Calculated properties

Within DFT (r2SCAN), TiNb6In (Amm2) (at a pressure of 4.5 GPa) is found to have a mean atomic volume of 18 A^3/atom.

AgAl6Sn (P4/mmm) was studied in DFT (PBEsol), where its mean atomic volume equals 18 A^3/atom.

In3Ga4SbAs6 (R3m) was studied in DFT (r2SCAN), where its E_f equals -0.4 eV/atom.

Within MACE-MPA-0 (machine-learned potential), SnGe3Te4 (Pmmm) (at 0.5 GPa) is found to have a mean atomic volume of 28 A^3/atom.

Within hybrid DFT (HSE06), Si2CGe (Pmc2_1) (-1% (100) biaxial strain) is found to have a DOS near EF (about ±0.2 eV) of 0.021 states/eV per atom.

Mn3Ga2Si (Cmmm) (using the Mn3Al2Si cell parameters) was studied in PBEsol+DMFT, where its maximum long-time d-shell magnetic moment in the paramagnetic phase equals 2.374 Bohr magnetons and its max. d-shell μ_inst equals 2.849 Bohr magnetons.

Within DFT (PBEsol), CrPt9Ag2 (P4/mmm) is found to have an E_f of -0.1 eV/atom.

Within DFT (PBEsol), Pb3WO6 (Fm-3m) (at a pressure of 3 GPa) is found to have a mean atomic volume of 15 A^3/atom.

Within HSE06+D3(BJ), C3H7NO2Se (P2_12_12_1) (using the C3H7NO2S cell parameters) is found to have an effective mass of electrons of 1.93 m₀.

Within DFT (PBEsol), Ti3Si (Pmmn) is found to have a DOS near EF (about ±0.2 eV) of 0.752 states/eV per atom.

Ba2PtCu (R3m) (-2.25% (0001) biaxial strain, out-of-plane dimension fixed) was studied in DFT (r2SCAN), where its nearest-neighbor distance averaged over all atoms equals 2.903 Å, its d_min(Pt–first shell) equals 2.538 Å and its largest Pt–ligand distance in the first coordination shell equals 2.538 Å.

IrPtCuAl6 (P4mm) was studied in hybrid DFT (HSE06), where its DOS near EF (about ±0.2 eV) equals 0.312 states/eV per atom.

Au2CuPbSe4 (I-42m) was studied in rMS-RPBEl (remark: doubtful: it includes the strain energy of another functional's geometry), where its E_f equals 0.0 eV/atom.

Ge2SeTe (Cm) was studied in SevenNet-0 (machine-learned potential), where its modulus of rigidity (Hill average) equals 12.97 GPa, its E_Hill equals 33.24 GPa, its polycrystalline Poisson's ratio ν (Hill average) equals 0.282, its longitudinal wave velocity of the polycrystalline aggregate equals 2.789 km/s, its transverse elastic wave velocity in the polycrystal equals 1.538 km/s and its θD from the mean sound velocity equals 170.8 K.

In2S3 (R-3c) (-0.75% uniaxial strain along [0001]) was studied in DFT (PBEsol), where its mean atomic volume equals 22 A^3/atom. Measurements on unstrained In2S3 (R-3c) find a volume of 21.83 Å³/atom (diffraction).

Within hybrid DFT (HSE06), Pb4Mg2Se5Te (P-3m1) (+1.2% (11-20) biaxial strain) is found to have a calculated band-gap energy of 0.8 eV.

Within mBEEF, Zr6CO2 (P-31m) is found to have a calculated band-gap energy of 0.0 eV.

TaHf7N4 (P3m1) was studied in mBEEF (remark: doubtful: it includes the strain energy of another functional's geometry), where its E_f equals -1.2 eV/atom.

Within hybrid DFT (HSE06), AuAlSnSe4 (I-4) is found to have an E_f of -0.5 eV/atom.

Within evGW0@r²SCAN, stannite Cu2ZnSiS4 (I-42m) is found to have a calculated band-gap energy of 2.2 eV. In experiments on Cu2ZnSiS4 (wurtz-stannite, Pmn21), the band gap is 3.1 eV (indirect, E parallel to c, extrapolated to 0 K).

Pb2Y2ZnW2O12 (R-3) (-0.5% (0001) biaxial strain) was studied in DFT (PBEsol), where its effective mass of electrons equals 1.65 m₀.

Within GLLB-SC, In2CS (I-42d) (ε_[110] = +3%, uniaxial) is found to have an effective mass of electrons of 0.09 m₀.

Within PET-OMAD-S+D3(BJ) (machine-learned potential), C6H7NO3 (P2_1/m) (remark: without LO-TO splitting) is found to have an ω_max(Γ) of 3143 1/cm.

C4H7BrINS2 (Cc) was studied in DFT (PBEsol), where its effective mass of electrons equals 4.30 m₀.

Within DFT (PBEsol), Mn2PdNiSb2 (R3m) (+2% biaxial strain in the (0001) plane) is found to have an a of 4.294 Å, a lattice parameter c of 20.43 Å, a ρ_calc of 7.919 g/cm^3, a nearest-neighbor distance averaged over all atoms of 2.546 Å, a d_min(Pd–first shell) of 2.636 Å and a largest Pd–ligand distance in the first coordination shell of 2.653 Å.

PbMgZnSe3 (P3m1) was studied in DFT (PBEsol), where its E_f equals -0.7 eV/atom.

Na2PdBr6 (R-3) (on the lattice of Na2PdCl6) was studied in rev-vdW-DF2, where its incompressibility equals 49 GPa.

Within PBEsol+DMFT, BaVNiP2 (I-4m2) (+2% biaxial strain in the (001) plane) is found to have a maximum long-time d-shell magnetic moment in the paramagnetic phase of 0.787 Bohr magnetons, a max. d-shell μ_inst of 2.010 Bohr magnetons and a mass enhancement factor of 1.706.

LiNCO (R-3) was studied in GW (G₀W₀@PBEsol), where its calculated band-gap energy equals 8.2 eV.

Within hybrid DFT (HSE06), Ba2AgMg4Al3 (P-4m2) is found to have a DOS near EF (about ±0.2 eV) of 0.468 states/eV per atom.

ScCo2 (Fd-3m) (no spin) was studied in DFT (PBEsol), where its mean atomic volume equals 13 A^3/atom. As measured, ScCo2 (Fd-3m) has a volume of 13.63 Å³/atom (diffraction).

Cd3S2Te (Cm) (+3% (001) biaxial strain) was studied in PET-OMat-S (machine-learned potential), where its total energy per atom referenced to zero strain equals 13.05 meV per atom and its direction-averaged in-plane stress σip (positive for tension) equals 2.307 GPa.